First-principles data

compound, symmetry, system, method, cell volume per atom [Å^3/atom], experimental value
Ti2PdPtGeSi, Pmm2, -, PET-OMat-S (machine-learned potential), 17, -
CNRuTi, No. 8, -, GGA-PBEsol, 10, -
cubic cesium lead bromide, No. 221, 4.5 GPa, MACE-MPA-0 (machine-learned potential), 37, CsPbBr3 (Pm-3m) at ambient pressure: volume = 40.45 Å³/atom (diffraction)
Ba6GeN2Te, No. 187, -1% equibiaxial strain in (0001), PET-MAD-S 1.6 (machine-learned potential), 32, -